DFT results

With vdW-DF-cx, we obtain for FeMo in Pm-3m an elastic constant C12 of 228.0 GPa, an elastic constant C44 of 103.7 GPa, a largest spin moment on one atom of 1.745 μB, a Poisson's ratio (Hill average) of 0.390, a longitudinal speed of sound in a polycrystal of 5.780 km/s and a transverse speed of sound in a polycrystal of 2.454 km/s.
With DFT (PBE), we obtain for Ca2TlTaO6 in P4/mmm (on the lattice of Ca2InTaO6) a mean distance to the nearest neighbour of 2.130 Å and a mean distance from the Tl site to its 6 nearest neighbours of 2.096 Å.
Calculations on TaErLi in P6_3/mmc with DFT (r2SCAN) (remark: doubtful) yield an energy of formation of 0.49 eV/atom.
With DFT (r2SCAN), we obtain for PtIrTaW in Pmm2 an energy of formation of -0.43 eV/atom.
Calculations on NbTa5 in P2/m (under biaxial strain of +1.5% in the (001) plane) with DFT (PBEsol) yield a density of states within about 0.2 eV of the Fermi level of 1.333 states/eV per atom, an energy relative to the unstrained cell of 6.535 meV/atom and a mean in-plane stress, positive in tension of 3.712 GPa.
Calculations on Mg2BiVN4 in I-4m2 with DFT (PBE) yield a net moment of 0.14 μB/atom.
Calculations on Sm-type Li (under uniaxial strain of -1% in the [0001] direction) with DFT (PBEsol) yield a lattice constant a of 3.045 Å, a lattice constant c of 22.38 Å, a density of 0.577 g/cm³, a mean distance to the nearest neighbour of 3.044 Å, a shortest distance from Li to its first shell of neighbours of 3.044 Å and a longest distance from Li to its first shell of neighbours of 3.046 Å. As measured, unstrained Li (R-3m) has a = 3.101, c = 22.765 Å (20 K, diffraction). As measured, unstrained Li (bc cubic, Im-3m) has a density of 0.534 g/cm³ (293 K).
Calculations on rock-salt BaSe in Fm-3m (at 1.5 GPa) with PBE+D3(BJ) yield a hole mass (harmonic mean over directions) of 0.450 m_e.
With PET-OMAD-S (machine-learned potential), we obtain for BaPbTi2O6 in P4/mmm a volume of 12.3 Å³/atom.
Calculations on PtSnS4 in Imma (shear strain of +4.5% between the [100] and [010] directions) with HSE06@PBE yield a calculated band gap of 1.56 eV.
With DFT (PBE), we obtain for anti-CdI2-type Ag2O (under uniaxial strain of -2% in the [11-20] direction) a lattice constant a of 3.199 Å, a lattice constant c of 5.028 Å, a density of 8.757 g/cm³, a mean distance to the nearest neighbour of 2.337 Å, a shortest distance from Ag to its first shell of neighbours of 2.337 Å and a longest distance from Ag to its first shell of neighbours of 2.346 Å. Measurements on Ag2O (anti-CdI2 type, P-3m1) find a = 3.072, c = 4.941 Å (high-temperature/high-pressure form). Measurements on unstrained Ag2O (Pn-3m) find a density of 7.1 g/cm³ (293 to 298 K).
With DFT-LDA, we obtain for BiAlCr2 in P2_1 (under biaxial strain of +2% in the (001) plane) a net moment of 0.47 μB/atom.
With DFT (PBE), we obtain for Mn2SrO4 in C2/c (under uniaxial strain of +1% in the [100] direction) a volume of 12.7 Å³/atom.
With DFT (PBE), we obtain for WNbTe4 in P-6m2 a density of states within about 0.2 eV of the Fermi level of 0.566 states/eV per atom.
With GW (G0W0 from PBE), we obtain for GaP in R-3m (under biaxial strain of +1.5% in the (0001) plane) a calculated band gap of 1.43 eV. When unstrained GaP (sphalerite, F-43m) is measured, the band gap is 2.24 eV (298 K).
With DFT-LDA, we obtain for Sn2Ni9Sb in I4/mmm (under uniaxial strain of +1.5% in the [100] direction) a calculated band gap of 0.00 eV.
Calculations on La2Pd3IrSn4 in P4mm with WC yield a density of states within about 0.2 eV of the Fermi level of 0.618 states/eV per atom.
With DFT (PBE), we obtain for MoHfS5 in I4mm a density of states within about 0.2 eV of the Fermi level of 0.545 states/eV per atom.
With DFT (PBEsol), we obtain for IrNi2PtGe2Si2 in Pm a density of states within about 0.2 eV of the Fermi level of 0.261 states/eV per atom.
Calculations on AlB2-type TaB2 with DFT (PBEsol) yield a density of states within about 0.2 eV of the Fermi level of 0.335 states/eV per atom and a mean Fermi velocity of 8.657 10⁵ m/s.
Calculations on CsTlAs2F12 in P-1 with HSE06@PBE yield a calculated band gap of 6.22 eV.
Calculations on RbC8 in Fddd (-1.5% uniaxial strain along [010]) with DFT (r2SCAN) yield a volume of 13.2 Å³/atom.
With DFT (PBEsol), we obtain for Al4NiCu3 in R3 a density of states within about 0.2 eV of the Fermi level of 0.253 states/eV per atom.
With DFT (r2SCAN), we obtain for NbTa2CN2 in Cm (Cm chemical order, 44% hetero-pairs) a density of states within about 0.4 eV of the Fermi level of 0.206 states/eV per atom.